Simulation summary

DFT-PBEsol run on Al5Mn2Mo [I4/mmm, #139], -1.5% uniaxial strain along [100] finished: net magnetic moment = 0.50 μB per atom
DFT (r2SCAN) run on Ta4Mo2C3 [P3m1] finished: volume = 13.3 Å³ per atom
HSE12s run on monoclinic Sc2O3 finished: volume = 10.9 Å³ per atom [observed: Sc2O3 (Ia-3): volume 11.89 Å³/atom (296 K, diffraction)]
SevenNet-0 (machine-learned potential) run on AgCuF2 [Pmma, #51] (remark: doubtful: it relaxed to a cell whose proportions differ from the given one's by over 8%) finished: volume = 12.8 Å³ per atom
DFT-PBEsol run on Co9Cu5 [Amm2], +3.6% biaxial strain in the (001) plane finished: volume = 11.1 Å³ per atom
DFT (r2SCAN) run on Zr2WSi2 [P4/mbm], +1.6% biaxial strain in the (001) plane finished: strain normal to the (001) plane = -1.381 %
BLYP run on hexagonal TiB2 finished: density of states within about 0.2 eV of the Fermi level = 0.150 states/eV per atom, mean Fermi velocity = 4.222 10⁵ m/s
DFT (r2SCAN) run on Al7NiRh2Pt4 [C2/m, #12] finished: formation energy = -1.00 eV per atom